Formula, Space group, System, Functional, Remark, Result, observed
Sr2CaPbTe4, P2/m, "uniaxially strained by +1.5% along [001], zero transverse strain", BEEF-vdW, -, lowest ω_opt(Γ) (< 0 if imaginary) 36.70 1/cm, -
HgSe, R3m, -, r2SCAN, -, lowest ω_opt(Γ) (< 0 if imaginary) 15.09 1/cm, -
CoAg7, I4/mmm, -, MACE-MPA-0 (machine-learned potential), not the ground state; without LO-TO splitting, highest optical phonon frequency at Γ 159 1/cm, -
LaPdSi, P6_3/mmc, -, N12, -, "elastic tensor component C33 117.5 GPa; elastic tensor component C44 39.37 GPa; Poisson's ratio (Hill) 0.342; speed of sound (longitudinal, polycrystalline) 4.622 km s⁻¹; polycrystalline transverse sound velocity 2.265 km s⁻¹; Debye temperature (elastic) 272.6 K", -
HfTiRuZn, I4/mmm, -, r²SCAN+SOC, -, "near-Fermi-level density of states (DOS, window half-width ≈ 0.2 eV) 0.333 states/eV per atom", -
tetragonal YNbO4, -, +0.75% [001] uniaxial strain, PBEsol, without LO-TO splitting, highest optical phonon frequency at Γ 786 1/cm, "unstrained YNbO4 (M fergusonite (monoclinic), C2/c): highest zone-centre phonon = 832 cm⁻¹ (Raman-active modes only, Raman spectroscopy)"
RbHS, R3m, pressurized to 3 GPa, HSE06, -, computed Eg 4.57 eV, -
GeSe, P3m1, -, HSE06, -, computed Eg (direct) 1.429 eV, "GeSe (Pnma): smallest direct gap = 1.15 eV (single crystal, room-temperature absorption)"
In5Ni, P4/mmm, -, r2SCAN, -, enthalpy of formation 0.00 eV atom⁻¹, -
MgCu4Sn, F-43m, -, OFR2, -, "near-Fermi-level density of states (DOS, window half-width ≈ 0.2 eV) 0.149 states/eV per atom", -
KF, Fm-3m, "biaxial ε∥ = +0.8%, (111) plane", PBEsol+D3(BJ), -, average volume per atom 18.0 Å3/atom, unstrained KF (Fm-3m): volume = 19.11 Å³/atom (diffraction)
SnSi5, Imm2, -, LDA, doubtful: the gap is so narrow that the bands may be inverted, electron band mass 0.26 m_e, -